DFT results

crystal	space group	system	measured	method	remark	result
tetragonal BaNiPdP₄	I4̄m2	-	-	rev-vdW-DF2	-	N(E) within ~0.2 eV of EF 0.378 states/eV per atom
monoclinic Pb₂SnZnTe₄	C2/m	-	-	DFT (PBEsol)	-	atomic volume 29.9 A^3/atom
Mg2Co2Ge	P4/mbm	-	-	DFT (PBEsol)	-	formation enthalpy -0.16 eV/atom
HfRh3B	Pm-3m	-	-	PET-MAD-S 1.6 (machine-learned potential)	-	polycrystalline shear modulus in the Voigt-Reuss-Hill approximation 95.55 GPa; isotropic Young's modulus in the Voigt–Reuss–Hill (VRH) scheme 249.1 GPa; elastic tensor component C11 401.5 GPa; elastic tensor component C12 116.7 GPa; elastic tensor component C44 72.78 GPa; isotropic Poisson ratio (VRH) 0.304
Co3Mo3Pt2	Pmm2	-	-	SOGGA	-	N(E) within ~0.2 eV of EF 0.990 states/eV per atom; spin polarisation near the Fermi level 4.78 %; maximum site-projected spin moment 0.810 μB
cubic PdIn	Pm3̄m	-1.5% biaxial strain in the (111) plane	-	PET-OMAD-S (machine-learned potential)	-	strain energy Es 5.258 meV/atom; average in-plane stress (tensile positive) -3.303 GPa
trigonal RbNiO₆I	P312	at 4.5 GPa	-	PBEsol+U	-	atomic volume 14.1 A^3/atom
CdI2-type SiS₂	-	-	SiS2 (I-42d): volume 21.34 Å³/atom (diffraction)	r2SCAN+D3(BJ)	-	atomic volume 18.1 A^3/atom
rhombohedral K₂CdSnI₆	R3	+1% biaxial strain in the (0001) plane	-	DFT (PBEsol)	-	harmonic average of the effective mass of holes over crystal directions 0.667 m_0; strain energy Es 0.573 meV/atom; average in-plane stress (tensile positive) 0.241 GPa
AlB2-type PuB2	P6/mmm	+3% uniaxial strain along [0001], other dimensions held	-	PET-OMat-S (machine-learned potential)	not the ground state	strain energy Es 7.883 meV/atom; σ_uniaxial (tensile > 0) 7.140 GPa
monoclinic SnH₂F₂	C2/c	at 2 GPa	-	rev-vdW-DF2	doubtful: it relaxed to a cell whose proportions differ from the given one's by over 8%	me* 0.85 m_0
tetragonal InHBr₂	I4/mcm	-	-	WC	-	atomic volume 26.2 A^3/atom
trigonal Y₃Sb₂Bi	P3̄m1	-	-	DFT (PBEsol)	-	calculated bandgap energy 0.00 eV
hexagonal FeGe	P6/mmm	-3% uniaxial strain along [0001]	-	PBEsol+DMFT	-	largest paramagnetic-state d-shell local moment at long times 1.093 μB; maximum instantaneous local moment of a d shell 1.964 μB; quasi-particle mass in units of the bare band mass 2.704
monoclinic AlGaB₄	C2/m	-	-	DFT (PBEsol)	-	N(E) within ~0.4 eV of EF 0.138 states/eV per atom; relative energy E_rel (reference: Immm ordering) 2.892 meV/atom
rhombohedral W₈SiC₃	R3̄m	-	-	SevenNet-l3i5 (machine-learned potential)	-	elastic tensor component C44 68.75 GPa; isotropic Poisson ratio (VRH) 0.406; isotropic aggregate VP 4.824 km s⁻¹; isotropic aggregate VS 1.915 km s⁻¹; Debye temperature from elastic wave velocities 271.3 K